Compound & Space group & System & Functional & Remark & Highest phonon wavenumber at q = 0 (without LO–TO splitting) [cm⁻¹] & measured \\
\hline
MgAl2Te4 & R-3m & - & PBEsol+D3 & without LO-TO splitting & 407 & - \\
trigonal GePb2Se2Te & No. 156 & - & HSE06 hybrid DFT & without LO-TO splitting & 168 & - \\
tetragonal Mn2Ta & No. 139 & - & vdW-DF-cx & without LO-TO splitting & 296 & - \\
tetragonal ordered Hg0.2Zn0.8Te & No. 119 & shear strain of +3.6% between the [100] and [001] directions & DFT (PBEsol) & without LO-TO splitting & 194 & - \\
rhombohedral S3Se3TiZr2 & No. 146 & - & r²SCAN+rVV10 & without LO-TO splitting & 326 & - \\
Fe2P-type GePd2 & - & shear strain of +1.8% between the [0001] and [11-20] directions & r2SCAN meta-GGA & without LO-TO splitting & 239 & - \\
orthorhombic ordered ScSi0.5Ge0.5 & No. 38 & shear strain of +1.12% between the [010] and [001] directions & PET-OMAD-S (machine-learned potential) & without LO-TO splitting & 340 & - \\
tetragonal GaO4V & No. 82 & at 4 GPa & GAM & without LO-TO splitting & 869 & - \\
tetragonal RhW4 & No. 87 & - & PET-OMAD-S (machine-learned potential) & without LO-TO splitting & 197 & - \\
monoclinic O2Sn & No. 14 & - & r2SCAN meta-GGA & without LO-TO splitting & 688 & O2Sn (rutile (cassiterite), P42/mnm): highest zone-centre phonon = 773 cm⁻¹ (Raman) \\
TeSe2 & C2 & -0.8% uniaxial strain along [010] & r²SCAN+D3(BJ) & without LO-TO splitting & 199 & - \\
thortveitite-type Ge2O7Sc2 & - & -1.5% (100) biaxial strain & rigid-ion Morse (force field) & without LO-TO splitting & 1065 & - \\
trigonal Cd2MgS2Te & No. 156 & - & PET-OMat-S (machine-learned potential) & without LO-TO splitting & 286 & - \\
trigonal AlCo2Ge2 & No. 164 & +1% (0001) biaxial strain & r2SCAN meta-GGA & without LO-TO splitting & 346 & - \\
MgAg2Al2 & C2/m & +2.4% biaxial strain in the (001) plane & EAM (force field) & doubtful: it relaxed to a cell whose proportions differ from the given one's by over 8%; without LO-TO splitting & 230 & - \\
B2 MnPd & - & (001) in-plane biaxial strain of +2.4%, no out-of-plane cell relaxation & MACE-MPA-0 (machine-learned potential) & not the ground state; without LO-TO splitting & 167 & - \\
tetragonal HfN2Zn & No. 122 & +2.4% (001) biaxial strain & DFT (PBEsol) & without LO-TO splitting & 726 & - \\
hexagonal AgLiNaSb & No. 186 & +0.5% (0001) biaxial strain & r2SCAN meta-GGA & without LO-TO splitting & 321 & - \\
Pt7Ni & Fm-3m & - & HSE06 hybrid DFT & without LO-TO splitting & 207 & - \\
thortveitite (Sc2Si2O7) & C2/m & +3% biaxial strain in the (100) plane, other dimensions held & DFT (PBEsol) & without LO-TO splitting & 1089 & - \\
stannite-type Cu2GeSe4Zn & - & shear strain of +3.6% between the [001] and [100] directions & CHGNet 0.3.0+D3(BJ) (machine-learned potential) & without LO-TO splitting & 201 & - \\
RbCdYBr5Cl & P1 & -1% uniaxial strain along [001] & DFT (PBEsol) & without LO-TO splitting & 248 & - \\
trigonal C4Mo2SiTi & No. 156 & - & SevenNet-l3i5 (machine-learned potential) & doubtful: it relaxed to a cell whose proportions differ from the given one's by over 8%; without LO-TO splitting & 788 & - \\
rhombohedral AlNaO6Pb2 & No. 146 & - & MACE-MPA-0 (machine-learned potential) & without LO-TO splitting & 597 & - \\
tetragonal GaNiPd & No. 129 & - & PET-OMat-S (machine-learned potential) & without LO-TO splitting & 257 & - \\
Hf2Ti3MoN6 & P-3m1 & - & DFT (PBEsol) & without LO-TO splitting & 570 & - \\
In3AlSb4 & Pm & - & r2SCAN meta-GGA & without LO-TO splitting & 298 & - \\
tetragonal Hg2In2Sr & No. 139 & - & MACE-MPA-0 (machine-learned potential) & without LO-TO splitting & 113 & - \\
tetragonal Cl8HfTh & No. 119 & +1.5% (110) biaxial strain & r2SCAN meta-GGA & without LO-TO splitting & 345 & - \\
cubic Cr3Si & No. 225 & uniaxial ε_[001] = +1.6%, ε_⊥ = 0 & DFT (PBEsol) & without LO-TO splitting & 379 & - \\
hexagonal K3P & No. 194 & - & DFT (PBEsol) & without LO-TO splitting & 172 & - \\
tetragonal CuGa4Ir & No. 123 & - & PET-OMAD-S (machine-learned potential) & without LO-TO splitting & 213 & - \\